DFT results

LDA gives Ni3CoSi8 (space group Pmmm) an a-axis length of 3.773 Å, a b of 5.312 Å and a unit-cell parameter c of 7.544 Å.
LDA predicts that the point defect Hg_{Al} in AlNi (space group R-3m) (site fraction 1/16) has a N(E) within ~0.4 eV of E_F of 0.510 states/eV per atom.
PBEsol predicts that NbTiGe2Si2 (100) (space group C2) (film 4.3 angstroms in thickness) has an E_vac − E_F of 4.4 eV.
PBE gives the point defect Bi_{Se} in β-Ag2Se (site fraction 1/8) a mean distance between the dopant and its 6 nearest neighbours of 3.019 Å and an atomic volume change ΔΩ/Ω_0 of 5.197 %.
PBE0@PBE predicts that ferroelectric TaLiO3 (11-20) (film 10.4 angstroms in thickness) has a theoretical band gap of 6.0 eV. Experimentally, bulk TaLiO3 (R3c) has a band gap of 4.64 eV (optical absorption edge).
HSE06@PBE predicts that antifluorite Na2O has a theoretical band gap of 3.5 eV.
LDA predicts that the point defect As_{S} (site 1 of 2) in InPS4 (space group C2) (doped with 25% arsenic and biaxially strained by +0.75% in the (100) plane) (remark: doubtful: the moment doesn't fit the electron count, so bands are partly filled on this k-mesh) has a net spin magnetisation per cell of 0.642 Bohr magnetons and a maximum atom-resolved spin moment of 0.175 Bohr magnetons.
PET-OMat-S (machine-learned potential) predicts that the point defect Ga_{Si} in B20 CoSi (space group P213) (site fraction 1/16) has a substitutional energy of 0.7 eV.
r2SCAN gives orthorhombic HfSrO3 (space group Pnma) an a-axis length of 5.798 Å, a b of 8.162 Å and a unit-cell parameter c of 5.767 Å. Measurements on HfSrO3 (Pnma) find a = 4.069 Å (perovskite, on the paper's own axes).
PET-OMat-S (machine-learned potential) predicts that the (100) surface of Zn5S2Se2Te (space group I-4m2) (8.1 Å film) has a surface energy γ of 0.3 J m⁻².
PBE gives the point defect Si_{N} in GaAl2BNP3 (space group Amm2) (site fraction 1/4) (remark: doubtful: it includes the strain energy of another functional's geometry) a substitutional energy of 3.0 eV.
PBE+D3(BJ) predicts that Zn3MgSi4O12 (space group C2) (remark: doubtful) has a directionally averaged hole effective mass (harmonic mean) of 2.931 m_e.
PBE gives the point defect V_{S}^{0} (site 4 of 4) in TiHfS4 (space group Pc) (24-atom supercell, referenced to the pure elements) a ΔE_f of 2.0 eV.
PBEsol gives the (11-20) surface of rhombohedral BiAlO3 (space group R3c) (5.4 Å film) a surface energy γ of 0.8 J m⁻².
PBE predicts that tetra-auricupride (CuAu) has a V/N of 15 Å3/atom. When it is measured, the volume is 14.39 Å³/atom (diffraction).
r2SCAN gives Ni (311) (space group Fm-3m) (film 9.4 angstroms in thickness) (remark: doubtful: it includes the strain energy of another functional's geometry) a surface energy γ of 2.6 J m⁻². In experiments on Ni (Fm-3m), the mean surface energy is 2.28 J/m².